Calculated properties

Q: What does MACE-MPA-0 (machine-learned potential) give for Ga₂GeSiO₇ (Cm) (remark: without LO-TO splitting)?
A: The highest phonon wavenumber at q = 0 (without LO–TO splitting) is 1001 cm^-1.

Task: estimate the GFN1-xTB (tight binding) result for wurtzite boron phosphide (-3% uniaxial strain along [11-20]) (remark: without LO-TO splitting).
Answer: highest phonon wavenumber at q = 0 (without LO–TO splitting) 819 cm^-1
Experimentally, unstrained BP (zinc blende, F-43m) has a highest zone-centre phonon of 794 cm⁻¹ (300 K, Raman scattering).

Q: What does GFN1-xTB (tight binding) give for hexagonal-diamond germanium (-0.75% uniaxial strain along [11-20]) (remark: without LO-TO splitting)?
A: The highest phonon wavenumber at q = 0 (without LO–TO splitting) is 234 cm^-1.
In the lab, unstrained Ge (4-layer polytype, P63/mmc) shows a highest zone-centre phonon of 299 cm⁻¹ (powder, Raman).

Task: estimate the PET-OMat-S (machine-learned potential) result for Mo3CrN4 (P2/m) (remark: without LO-TO splitting).
Answer: highest phonon wavenumber at q = 0 (without LO–TO splitting) 619 cm^-1

Q: What does GGA-PBE give for ordered Ga₁.₅Al₁.₅N₂As (Cm) (remark: without LO-TO splitting)?
A: The highest phonon wavenumber at q = 0 (without LO–TO splitting) is 585 cm^-1.

Task: estimate the PET-OMat-S (machine-learned potential) result for ordered PdGe₀.₅Si₀.₅ (P2₁/m) (remark: without LO-TO splitting).
Answer: highest phonon wavenumber at q = 0 (without LO–TO splitting) 334 cm^-1

Q: What does PBE+D3(BJ) give for wurtzite cadmium selenide (P6₃mc) (on the lattice of CdS) (remark: without LO-TO splitting)?
A: The highest phonon wavenumber at q = 0 (without LO–TO splitting) is 227 cm^-1.

Task: estimate the PBE+D3(BJ) result for HfO₂ (hafnium oxide) (P-3m1) (remark: without LO-TO splitting).
Answer: highest phonon wavenumber at q = 0 (without LO–TO splitting) 549 cm^-1
In the lab, HfO2 (monoclinic, P21/c) shows a highest zone-centre phonon of 774 cm⁻¹ (highest Raman-active mode, Raman spectroscopy).

Task: estimate the vdW-DF-cx result for cubic tungsten trioxide (-3% uniaxial strain along [001]) (remark: without LO-TO splitting).
Answer: highest phonon wavenumber at q = 0 (without LO–TO splitting) 724 cm^-1

Q: What does PET-OMat-S (machine-learned potential) give for TaSi₂C₂Sn (P3m1) (remark: without LO-TO splitting)?
A: The highest phonon wavenumber at q = 0 (without LO–TO splitting) is 838 cm^-1.

Task: estimate the PET-OMat-S (machine-learned potential) result for MnFe₂Ni₃ (P4/mmm) (remark: without LO-TO splitting).
Answer: highest phonon wavenumber at q = 0 (without LO–TO splitting) 277 cm^-1

Task: estimate the DFT-LDA result for rutile tin dioxide (P4₂/mnm) (+2% uniaxial strain along [001], other dimensions held) (remark: without LO-TO splitting).
Answer: highest phonon wavenumber at q = 0 (without LO–TO splitting) 720 cm^-1
In experiments on unstrained SnO2 (rutile, P42/mnm), the highest zone-centre phonon is 779.5 cm⁻¹ (powder, 80 K, Raman spectroscopy).

Q: What does MACE-MPA-0 (machine-learned potential) give for ScInAlN₃ (P3m1) (remark: without LO-TO splitting)?
A: The highest phonon wavenumber at q = 0 (without LO–TO splitting) is 615 cm^-1.

Task: estimate the PBE+D3(BJ) result for HfSSe (P3m1) (-1% biaxial strain in the (0001) plane) (remark: without LO-TO splitting).
Answer: highest phonon wavenumber at q = 0 (without LO–TO splitting) 310 cm^-1

Task: estimate the PBE+D3(BJ) result for ZnSiN2 (P3m1) (+2.4% biaxial strain in the (0001) plane) (remark: without LO-TO splitting).
Answer: highest phonon wavenumber at q = 0 (without LO–TO splitting) 980 cm^-1

Q: What does GGA-PBEsol give for delafossite YCuO₂ (R-3m) (+1% uniaxial strain along [0001]) (remark: without LO-TO splitting)?
A: The highest phonon wavenumber at q = 0 (without LO–TO splitting) is 664 cm^-1.

Task: estimate the PET-OMat-S (machine-learned potential) result for Pd₅Pb₃ (Pbam) (remark: without LO-TO splitting).
Answer: highest phonon wavenumber at q = 0 (without LO–TO splitting) 167 cm^-1

Task: estimate the r²SCAN result for sphalerite zinc telluride (remark: without LO-TO splitting).
Answer: highest phonon wavenumber at q = 0 (without LO–TO splitting) 176 cm^-1
In experiments on ZnTe (F-43m), the highest zone-centre phonon is 177 cm⁻¹ (zinc blende, single crystal, 300 K, off-resonance Raman).

Q: What does PET-MAD-S 1.6+D3(BJ) (machine-learned potential) give for trigonal tellurium (remark: without LO-TO splitting)?
A: The highest phonon wavenumber at q = 0 (without LO–TO splitting) is 136 cm^-1.
Measurements on it find a highest zone-centre phonon of 141.1 cm⁻¹ (hexagonal (trigonal) tellurium, Raman).

Task: estimate the DFT-LDA result for an ultrathin sheet of MoTe₂ (molybdenum ditelluride) (+0.5% biaxial strain in its plane) (remark: without LO-TO splitting).
Answer: highest phonon wavenumber at q = 0 (without LO–TO splitting) 295 cm^-1

Task: estimate the PBE+D3(BJ) result for Bi₂O₂Se (bismuth oxyselenide) (I4/mmm) (-0.8% uniaxial strain along [001]) (remark: without LO-TO splitting).
Answer: highest phonon wavenumber at q = 0 (without LO–TO splitting) 434 cm^-1

Q: What does rVV10 give for PbSiCTe (R3m) (remark: without LO-TO splitting)?
A: The highest phonon wavenumber at q = 0 (without LO–TO splitting) is 886 cm^-1.

Q: What does GGA-PBEsol give for Cs2Pb2Cl3Br3 (Pmmm) (remark: without LO-TO splitting)?
A: The highest phonon wavenumber at q = 0 (without LO–TO splitting) is 212 cm^-1.

Task: estimate the SevenNet-l3i5 (machine-learned potential) result for MnPdPt₃Ni₃ (P4mm) (remark: without LO-TO splitting).
Answer: highest phonon wavenumber at q = 0 (without LO–TO splitting) 270 cm^-1